DFT (PBE) predicts that Pb6S5Se in C2/m, #12 (at 4 GPa) has a V/N of 25.7 A^3/atom. Experiment gives SiC (R3m) a volume of 10.34 Å³/atom (diffraction). r2SCAN meta-GGA gives SiC in Pmma, #51 a V/N of 10.6 A^3/atom. As measured, WS2 (R3m) has a volume of 17.74 Å³/atom (diffraction). GFN1-xTB (tight binding) predicts that rhombohedral WS2 has a V/N of 16.9 A^3/atom. DFT (PBEsol) gives Zn4S3Se in Pm a V/N of 20.0 A^3/atom. PBE+D3(BJ) gives ordered Cd0.5Hg0.5I2 in P-4m2, #115 (-0.75% biaxial strain parallel to (001)) a V/N of 40.1 A^3/atom. DFT (PBE) gives VTi2Hf2N5 in R3m, #160 a V/N of 10.3 A^3/atom. DFT (PBEsol) predicts that Mg4VN4 in P-43m (+1.2% biaxial strain in the (110) plane) has a V/N of 12.3 A^3/atom. When Ca (Fm-3m) is measured, the volume is 43.34 Å³/atom (diffraction). DFT (PBE) gives fcc Ca in Fm-3m, #225 a V/N of 42.2 A^3/atom. revPBE predicts that Li4NBr in P-43m has a V/N of 22.5 A^3/atom. DFT (PBEsol) gives VNb2Hf2C5 in R3m, #160 (at 3 GPa) a V/N of 10.9 A^3/atom. SevenNet-l3i5 (machine-learned potential) gives SnIn2CdO6 in P-6m2, #187 a V/N of 14.3 A^3/atom. r2SCAN meta-GGA predicts that Ag2La in Imma, #74 (+2% biaxial strain parallel to (010)) has a V/N of 24.6 A^3/atom. PET-OMat-S (machine-learned potential) predicts that Nb2VGeSi5 in I4mm, #107 has a V/N of 14.5 A^3/atom. In experiments on Ta2O5 (Pmmm), the volume is 12.73 Å³/atom (diffraction). MACE-MPA-0 (machine-learned potential) gives Ta2O5 in I4/mmm, #139 a V/N of 19.0 A^3/atom. MACE-MPA-0 (machine-learned potential) predicts that ordered Hf0.5Zr0.25Ti0.25O2 in Pmm2, #25 has a V/N of 20.3 A^3/atom. r²SCAN+D4 predicts that ordered Mg0.5Hg0.5Se in P3m1, #156 has a V/N of 27.6 A^3/atom. PET-OMat-S (machine-learned potential) gives Pd3Pt2Ge2Si3 in P3m1, #156 a V/N of 17.2 A^3/atom. Experiment gives Cr (Im-3m) at ambient pressure a volume of 11.99 Å³/atom (diffraction). r2SCAN meta-GGA gives bcc Cr (at 9 GPa) a V/N of 10.9 A^3/atom. PET-MAD-S 1.6 (machine-learned potential) gives ordered Ga0.125Al0.875N in Pmm2, #25 (under uniaxial strain of +1.5% in the [001] direction) a V/N of 10.6 A^3/atom. As measured, Mn (I-43m) has a volume of 12.21 Å³/atom (298 K, diffraction). r2SCAN meta-GGA gives Mn in Fm-3m, #225 a V/N of 10.5 A^3/atom. rigid-ion Morse (force field) gives GeSiO4 in Cmmm (+2.4% uniaxial strain along [001]) a V/N of 8.9 A^3/atom. vdW-DF2 gives ordered In0.5Ga0.5N in P-4m2, #115 a V/N of 15.1 A^3/atom. DFT (PBEsol) predicts that Pd2Au2In3Sn in Amm2 (+2.4% uniaxial strain along [001]) has a V/N of 19.6 A^3/atom. r²SCAN+D3(BJ) predicts that ordered Cd0.75Mg0.25S0.5Se0.5 in Cmm2, #35 has a V/N of 25.9 A^3/atom.